rock-salt tin selenide by PET-MAD-S 1.6 (machine-learned potential) → bulk modulus K 50 GPa; vs experiment: SnSe (Pnma): bulk modulus 31 GPa (isothermal)
W2MoS9 [#65] by PET-MAD-S 1.6 (machine-learned potential) → bulk modulus K 78 GPa
ordered CuCd0.5Zn0.5O2 [#123] by MACE-MPA-0 (machine-learned potential) → bulk modulus K 154 GPa
YZn [#221], constrained to the LaZn lattice by DFT-PBEsol → bulk modulus K 36 GPa; vs experiment: unstrained YZn (Pm-3m): bulk modulus 64.2 GPa (single crystal, from single-crystal elastic constants)
Ti2TaCo3 [#8] by PET-OMat-S (machine-learned potential) → bulk modulus K 167 GPa
CdMgF4 [Cmmm] by PET-OMat-S (machine-learned potential) → bulk modulus K 84 GPa
GaAl4Sb5 [R3m] by PET-OMat-S (machine-learned potential) → bulk modulus K 48 GPa
MgSnN2 (magnesium tin nitride) [#156], constrained to the MgGeN2 lattice by DFT-PBE → bulk modulus K 221 GPa
YAl4N5 [#87] by DFT-PBEsol → bulk modulus K 221 GPa
SnZnS2 [#160] by rev-vdW-DF2 → bulk modulus K 27 GPa
Sc2YInN4 [Pmm2] by DFT-PBEsol → bulk modulus K 189 GPa
Ag3Cl2Br [I4/mmm] by PET-OMAD-S (machine-learned potential) → bulk modulus K 54 GPa
ordered LuIn0.5Ga0.5O3 [#146] by SevenNet-l3i5 (machine-learned potential) → bulk modulus K 160 GPa
Ba2ZrNbO6 [#123] by SevenNet-l3i5 (machine-learned potential) → bulk modulus K 153 GPa
simple cubic Bi [Pm-3m] by PET-MAD-S 1.6 (machine-learned potential) → bulk modulus K 47 GPa; vs experiment: Bi (I, R-3m): bulk modulus 31.5 GPa
GeSi7C8 [P3m1] by SevenNet-0 (machine-learned potential) → bulk modulus K 202 GPa